First-principles data

Compound  Symmetry  Method  Volume in a learned potential, at its own relaxed structure [Å³ per atom]  Formation energy in a learned potential, at its own relaxed structures [eV per atom]  Energy above rivals in a learned potential, at its own relaxed structures [meV per atom]  observed
Ca₃Sc  P312  the learned potential PET-MAD, at its own relaxed structure and not DFT's  38.18  0.027  27  -
La₂ZnO₄  P2₁/m  the learned potential PET-MAD, at its own relaxed structure and not DFT's  14.31  -3.054  55  -
CuTa₂O₆  I4₁/amd  the learned potential PET-MAD, at its own relaxed structure and not DFT's  12.23  -2.429  135  -
Ca₅CuN₇  Pmmm  the learned potential PET-MAD, at its own relaxed structure and not DFT's  15.01  -0.640  60  -
BaMg₂  P6/mmm  the learned potential PET-MAD, at its own relaxed structure and not DFT's  36.57  -0.015  117  BaMg2 (Laves phase, P63/mmc): formation enthalpy = -6.4 kJ/mol; BaMg2 (P63/mmc): volume = 34.16 Å³/atom (diffraction)
Sc₂Si₂N₄Se  R-3  the learned potential PET-MAD, at its own relaxed structure and not DFT's  15.42  -1.355  324  -
CoZnPF  P21/m  the learned potential PET-OMATPES, at its own relaxed structure and not DFT's  12.50  -1.165  72  -
Zn3N2  R3m  the learned potential PET-MAD, at its own relaxed structure and not DFT's  11.57  -0.032  25  Zn3N2 (cubic, Ia-3): formation enthalpy = -22.6 kJ/mol (298 K)
BaNi2Cu2Au2ZnSn2  Immm  the learned potential PET-OMATPES, at its own relaxed structure and not DFT's  19.13  -0.332  65  -
MgHfO₃  R-3  the learned potential PET-MAD, at its own relaxed structure and not DFT's  11.45  -3.421  59  -